formula	symmetry	method	remark	V/N [Å^3/atom]	measured
monoclinic CdHgZn₂Se₄	Pm	LDA	-	24.4	-
monoclinic Ge₄Si₉C	Cm	GFN1-xTB (tight binding)	-	20.6	-
Sn2BiSbSe4S	Cm	PET-OMAD-S+D3(BJ) (machine-learned potential)	-	26.1	-
tetragonal Ti₂IrGe₂	P4/mnc	r2SCAN	-	15.3	-
tetragonal MgPtIn	I4mm	r2SCAN	-	17.9	-
SnP	R-3m	rev-vdW-DF2	-	26.9	-
monoclinic TbH₂O₂Cl	P2₁/m	r2SCAN	not the ground state	12.0	volume = 11.88 Å³/atom (140 K, diffraction)
tetragonal La₄Y₄Sc	I4/mmm	r2SCAN	-	34.1	-
monoclinic Si₂CGe	C2	MACE-MPA-0 (machine-learned potential)	-	15.0	-
monoclinic YCuSi₃	P2/m	r2SCAN	-	17.0	-
rhombohedral As₃Se₂SCl₃	R3	r²SCAN+D3(BJ)	-	23.4	-
phi-AgIn₂	-	SG4	-	21.7	volume = 22.17 Å³/atom (diffraction)
Hf2ZrAuN	P4/mmm	PBEsol	-	16.8	-
Rh4Cu3NiAl4	Amm2	r2SCAN	-	15.5	-
hexagonal Co₃PdNi₂	P6̄m2	EAM (force field)	-	11.8	-
tetragonal Ta₄W	I4/m	PBEsol	-	17.2	-
orthorhombic Ta₃WMo₈	Immm	r2SCAN	-	16.2	-
LiCrSe2	R-3m	r2SCAN	-	18.6	-
Hf4Te3Se	C2	r2SCAN	-	22.4	-
In2GaP2Sb	Imm2	HSE06	-	26.6	-
cubic HfGe	Fm3̄m	optB88-vdW	-	20.3	-
rhombohedral IrNi	R3̄m	PBEsol	-	12.4	-
rhombohedral Ag₃AsO₃	R3c	PBEsol	-	13.8	-
tetragonal MgY₂MnB	P4/mmm	MACE-MPA-0 (machine-learned potential)	-	21.0	-
infinite-layer SrCuO₂	P4/mmm	N12	-	13.0	-
face-centered cubic cobalt	-	MEAM (force field)	-	11.1	volume = 11.13 Å³/atom (diffraction)
tetragonal Co₂Pt₂Ni₃	I4/mmm	EAM (force field)	-	12.1	-
tetragonal Rb₄GaI₅	I4	r2SCAN	-	48.3	-
triclinic Ag₅In₂Sn₂	P1̄	PBEsol	-	20.1	-
monoclinic FePt₂Pd₂Ni₃	P2/m	r²SCAN+rVV10	-	13.2	-
cubic BaIn₂O₄	Fd3̄m	MACE-MPA-0 (machine-learned potential)	-	17.0	BaIn2O4 (P21/c): volume = 14.68 Å³/atom (diffraction)
tetragonal Ag₇Al	I4/mmm	PET-OMat-S (machine-learned potential)	-	17.5	-